MgCaRh2Ge2 (P4mm) was studied in DFT-PBEsol, where its atomic volume equals 18.4 Å³ per atom.

tetragonal RhAuNi$_{2}$Ge$_{2}$ (P4mm, no. 99) was studied in SCAN, where its density of states N(E) averaged over approximately E$_{F}$ ± 0.4 eV equals 0.239 states/eV per atom.

Within DFT (LDA), Ba2AlTaO6 (Fm-3m) is found to have a Hill-averaged Poisson ratio of 0.242, a longitudinal sound speed in the polycrystalline material of 6.647 km/s, a transverse acoustic velocity v$_{T}$ in polycrystalline form of 3.875 km/s and a θ$_{D}$^el of 555.5 K.

Within DFT-PBEsol, hexagonal SrLiBi (P6$_{3}$/mmc, no. 194) (remark: doubtful) is found to have a total (electronic + ionic) dielectric constant of 34.2.

orthorhombic VGa (Cmcm, no. 63) was studied in HSE12, where its atomic volume equals 13.9 Å³ per atom.

Within DFT (r2SCAN), tetragonal Ti$_{2}$Ru$_{3}$IrAl$_{2}$ (I-4m2, no. 119) is found to have a ΔE$_{f}$ of -0.96 eV/atom.

Within AM05, monoclinic InGaAlP$_{3}$ (Cm, no. 8) is found to have an electron effective mass m* of 0.36 m0.

monoclinic ordered Hf$_{0.5}$Zr$_{0.5}$S$_{2}$ (P2/m, no. 10) was studied in r²SCAN+D3(BJ), where its atomic volume equals 22.8 Å³ per atom.

α-VIr (Cmmm) was studied in DFT (LDA), where its atomic volume equals 13.1 Å³ per atom. Measurements on it find a volume of 13.67 Å³/atom (diffraction).

Within DFT (r2SCAN), Cu4As (I4/m) (+1.2% uniaxial strain along [110]) (remark: without LO-TO splitting) is found to have a highest-frequency Γ mode without LO–TO splitting of 205 cm^-1.

monoclinic NaZnSO$_{4}$F (C2/c, no. 15) was studied in optB88-vdW (remark: doubtful: it includes the strain energy of another functional's geometry), where its ΔE$_{f}$ equals -1.96 eV/atom.

Within DFT (LDA), orthorhombic Y$_{2}$ZnSb (Amm2, no. 38) is found to have a density of states N(E) averaged over approximately E$_{F}$ ± 0.2 eV of 0.760 states/eV per atom and an average Fermi velocity of 2.997 10⁵ m/s.

orthorhombic ZrTiSi (Fmmm, no. 69) was studied in DFT (r2SCAN), where its atomic volume equals 17.4 Å³ per atom.

orthorhombic CsO (Cmce, no. 64) (+2.25% uniaxial strain along [010], other dimensions held) was studied in DFT-PBEsol, where its elastic strain energy equals 1.613 meV/atom and its uniaxial stress (tension positive) equals 0.886 GPa.

cubic Ti$_{3}$Si (Pm-3m, no. 221) was studied in MS-B86bl, where its atomic volume equals 15.7 Å³ per atom.

LiZn2GaS4 (I-42m) (at 5 GPa) was studied in optB88-vdW, where its atomic volume equals 19.0 Å³ per atom.

rhombohedral MgInAlO$_{4}$ (R3m, no. 160) was studied in vdW-DF-cx, where its electron effective mass m* equals 0.31 m0.

Within DFT-PBEsol, Na2LiInBr6 (R3) is found to have a total (electronic + ionic) dielectric constant of 6.9.

Within optB88-vdW, monoclinic Pt$_{3}$Se$_{4}$TeS (Cm, no. 8) is found to have a theoretical band gap of 0.00 eV.

Within DFT-PBEsol, orthorhombic CrB$_{4}$ (Immm, no. 71) (+1.6% uniaxial strain along [100]) is found to have a density of states N(E) averaged over approximately E$_{F}$ ± 0.2 eV of 0.119 states/eV per atom, an elastic strain energy of 2.566 meV/atom and a uniaxial stress (tension positive) of 6.936 GPa.

TaCoRh (C2/m) (-1.5% biaxial strain in the (001) plane) was studied in BEEF-vdW, where its theoretical band gap equals 0.00 eV.

tetragonal Li$_{2}$RaSiSe$_{4}$ (I-42m, no. 121) was studied in HISS, where its theoretical band gap equals 3.32 eV.

Within rVV10, rhombohedral Sn$_{2}$BiSbSe$_{5}$ (R3m, no. 160) is found to have an elastic tensor component C$_{33}$ of 40.72 GPa, an elastic tensor component C$_{44}$ of 8.73 GPa and a Hill-averaged Poisson ratio of 0.343.

Within DFT (LDA), cubic BaSrIn$_{2}$O$_{6}$ (Fm-3m, no. 225) is found to have a ΔE$_{f}$ of -2.04 eV/atom.